First-principles data

crystal & space group & case & measured & method & remark & result \\
\hline
WIr$_2$Cu & I4/mmm, tetragonal & - & - & r²SCAN+rVV10 & - & energy of formation -0.2 eV per atom \\
BaIn$_2$P$_2$ & R$\bar{3}$m, rhombohedral & - & - & DFT-PBEsol & - & bulk modulus 53 GPa \\
YScAl$_2$N$_4$ & C2/m, monoclinic & -1.2% biaxial strain in the (010) plane & - & DFT-r2SCAN & - & static permittivity 33 \\
delta′-Ti$_2$N & - & -3% biaxial strain in the (100) plane & - & DFT-PBEsol & - & computed band gap 0.0 eV \\
SrBaNI & P$\bar{6}$m2, hexagonal & - & - & DFT-PBEsol & - & shear modulus (Hill average) 22.54 GPa; Young's modulus (Hill average) 57.61 GPa; elastic constant C11 71.25 GPa; elastic constant C12 30.89 GPa; elastic constant C13 25.35 GPa \\
Tl$_2$SbBi & I$\bar{4}$2d, tetragonal & - & - & PET-OMAD-S (machine-learned potential) & - & volume 38 Å³ per atom \\
ZrS$_2$ & P6$_3$mc, hexagonal & -4.5% biaxial strain in the (0001) plane, other dimensions held & unstrained ZrS2 (P-3m1): highest zone-centre phonon = 335 cm⁻¹ (Raman at room temperature) & HSE06+D3 & without LO-TO splitting & top optical phonon 398 cm⁻¹ \\
Hf$_2$TiAl & P4/mmm, tetragonal & - & - & DFT-HSE06 & - & density of states within about 0.2 eV of the Fermi level 0.631 states/eV per atom; mean Fermi velocity 3.453 10⁵ m/s \\
AlB$_3$P$_2$Sb$_2$ & Cmm2, orthorhombic & at 6 GPa & - & DFT-r2SCAN & - & longest distance from P to its first shell of neighbours 2.253 Å; change in volume -5.110 % \\
Ag$_3$SnF$_7$ & Cm, monoclinic & - & - & DFT-PBEsol & doubtful & mean electronic relative permittivity 3.480; long-wavelength refractive index (mean over directions) 1.865 \\
anatase HfO2 & I41/amd & at 12 GPa & HfO2 (P21/c) at ambient pressure: volume = 11.53 Å³/atom (diffraction) & r²SCAN-L & - & volume 13 Å³ per atom \\
YSc$_3$In$_2$N$_6$ & P2/m, monoclinic & - & - & rVV10 & - & hole mass (harmonic mean over directions) 0.350 m_e \\
MgCd$_3$SeTe$_3$ & R3m, rhombohedral & - & - & DFT-r2SCAN & - & energy of formation -0.8 eV per atom \\
Sc$_2$YGaN$_4$ & R3m, rhombohedral & - & - & vdW-DF3-opt1 & - & mean electron mass 0.33 electron masses \\
Nb$_3$VCN$_2$ & Immm, orthorhombic & - & - & DFT-HSE06 & - & energy of formation -0.9 eV per atom \\
Cd$_2$HgSeTe$_2$ & C2, monoclinic & - & - & DFT-PBEsol & - & energy of formation -0.3 eV per atom \\
KNO$_2$ & Imm2, orthorhombic & - & KNO2 (Cm): volume = 18.41 Å³/atom (diffraction) & DFT-HSE06 & - & volume 19 Å³ per atom \\
ordered CrTe$_{1.5}$Se$_{0.5}$ & P2$_1$, monoclinic & - & - & DFT-PBEsol & - & energy of mixing from CrSe2 and CrTe2 in the Pa-3 structure 19.84 meV/atom; Poisson's ratio (Hill average) 0.235; longitudinal speed of sound in a polycrystal 4.309 km/s; transverse speed of sound in a polycrystal 2.537 km/s; elastic Debye temperature 300.5 K \\
Rh$_4$Co & I4/m, tetragonal & - & - & DFT-HSE06 & - & lowest optical phonon at the zone centre (negative if imaginary) 141.2 cm⁻¹ \\
Mg2CdZn2S5 & I-4m2 & - & - & MACE-MPA-0 (machine-learned potential) & - & energy of formation -1.0 eV per atom \\
B$_2$AsSb & R3m, rhombohedral & +3% uniaxial strain along [1-100] & - & SOGGA & - & volume 16 Å³ per atom \\
Rb$_2$PdS$_2$ & Immm, orthorhombic & - & - & PBE0 & - & computed band gap 3.0 eV \\
PdSn$_2$ & Fm$\bar{3}$m, cubic & - & PdSn2 (I41/acd): volume = 21.37 Å³/atom (diffraction) & revTPSS & - & volume 22 Å³ per atom \\
HgZn$_3$Se$_2$Te$_2$ & P3m1, trigonal & +3% uniaxial strain along [11-20] & - & N12 & - & volume 27 Å³ per atom \\